Calculated properties

Experiment gives BeSe (F-43m) a bulk modulus of 92.2 GPa (zinc blende (B3), powder, 300 K). Within SevenNet-l3i5 (machine-learned potential), zincblende beryllium selenide is found to have a bulk elastic modulus of 79 GPa.
Within HSE06, cesium sodium lead antimonide (Cs₆Na₂Pb₇Sb) (P1) (far pair) is found to have a calculated widest DOS gap near the Fermi level E_F of 0.320 eV and a calculated HOMO-LUMO gap of 0.000 eV.
Within PET-OMAD-S (machine-learned potential), a neutral Se-on-P antisite in Y8GaP3Se4 (R-3m) (32-atom cell, from the pure elements) is found to have a formation energy of -0.38 eV.
the (112̄0) intermetallic Ni₅Cu surface (P6̄m2) (6.1 Å film) was studied in HSE06, where its density of states within about 0.2 eV of the Fermi energy equals 0.259 states/eV per atom, its spin polarisation near the Fermi level equals -6.25 % and its maximum local spin moment equals 1.059 μ_B.
Within HSE06, KCsI₂O₆ (Pm) (remark: doubtful: it includes the strain energy of another functional's geometry) is found to have an alloy formation enthalpy from the Pmn21 parent compounds CsIO₃ and KIO₃ of 7.015 meV atom⁻¹.
magnesium niobium carbide (MgNb₂C) (Cm) was studied in PBEsol (remark: doubtful: it relaxed to a cell whose proportions differ from the given one's by over 8%), where its density of states within about 0.4 eV of the Fermi energy equals 0.616 states/eV per atom, its Hill shear modulus equals 73.40 GPa, its Young's modulus (Voigt–Reuss–Hill average) equals 185.3 GPa, its elastic tensor component C11 equals 254.8 GPa, its elastic tensor component C12 equals 104.7 GPa and its elastic tensor component C13 equals 65.32 GPa.
MgAsP (Pna21) was studied in r²SCAN, where its mean nearest-neighbour (NN) distance of arsenic for a coordination number of 2 equals 2.313 Å.
Within LDA, the (112̄0) surface plane of indium scandium oxide (InScO₃) (R3m) (6.8 Å film) is found to have an E_vac − E_CBM of 4.05 eV.
the (010) SrHN surface (Pnma) (9.7 Å film) was studied in vdW-DF-cx, where its ionization potential equals 2.95 eV.
The (100) surface of K2CN2 (C2/m) (10.9 Å film) was studied in r²SCAN+D3(BJ), where its ionization potential equals 3.38 eV.
Hf_W in tungstia (WO₃) (Pbcn) (1 in 8) was studied in r²SCAN (remark: doubtful: the k-mesh, or the interpolation on it, may be too coarse), where its cell spin magnetic moment equals 1.999 μ_B and its maximum local spin moment equals 0.156 μ_B.
Potassium on the rubidium site in NbRbOBr4 (C2, No. 5) (1 of 4 replaced) was studied in HSE06+D3(BJ), where its calculated widest DOS gap near the Fermi level E_F equals 2.875 eV and its calculated HOMO-LUMO gap equals 2.875 eV.
Within HSE06, Al_Sb⁰ (next to 2 Al and 2 In) in indium aluminum antimonide (In₃AlSb₄) (C2) (48-atom cell, from the pure elements) (remark: doubtful: it includes the strain energy of another functional's geometry) is found to have a formation energy of 2.38 eV.
Ir5In3 (Cmmm) was studied in HISS, where its density of states within about 0.4 eV of the Fermi energy equals 0.445 states/eV per atom.
GaBiTe2 (R-3m) was studied in PET-MAD-S 1.6 (machine-learned potential), where its Hill shear modulus equals 20.14 GPa, its Young's modulus (Voigt–Reuss–Hill average) equals 50.24 GPa, its elastic tensor component C11 equals 59.84 GPa, its elastic tensor component C12 equals 13.72 GPa, its elastic tensor component C13 equals 26.64 GPa and its elastic tensor component C33 equals 44.61 GPa.
Within PET-MAD-S 1.6 (machine-learned potential), intermetallic ZrAg₅ (P4/mmm) is found to have a bulk elastic modulus of 90 GPa.
Within PBEsol, intermetallic Sr₃Pd₄Sn₇ (P1̄) is found to have a density of states within about 0.4 eV of the Fermi energy of 0.447 states/eV per atom.
Within PET-MAD-S 1.6 (machine-learned potential), the (101) surface of Sr3Au2Sn (P4/mmm) (3.6 Å film) is found to have a γ_surf of 0.77 J m⁻².
Within PBEsol, V_La⁰ in MnLaNP (P4/nmm) (32-atom cell) is found to have an average outward relaxation of the first-neighbor shell around the defect of 0.109 Å and a maximum atomic displacement in the host lattice of 0.113 Å.
Within PBEsol, the (001) HgRb₂GeSe₄ surface (I4̄2m) (17.3 Å film) is found to have an electron work function of 5.20 eV.
the (112̄0) KClF₂ surface (R3̄m) (8.6 Å film) was studied in HSEsol (remark: doubtful: it includes the strain energy of another functional's geometry), where its γ_surf equals 0.15 J m⁻².
Within TM, Bi_Sn (site 1 of 2) in Sn₆AsTe₃S₂ (C2/m) (1 in 18) is found to have a density of states within about 0.4 eV of the Fermi energy of 0.268 states/eV per atom.
Within PET-MAD-S 1.6+D3(BJ) (machine-learned potential), scandium aluminum selenide (ScAlSe₃) (Cmc2₁) is found to have a ΔE_f of -1.41 eV atom⁻¹.
Within MACE-MPA-0 (machine-learned potential), V_Ag⁰ in intermetallic Sc₂IrAg (Fm3̄m) (32-atom cell, from the pure elements) is found to have a formation energy of 0.47 eV.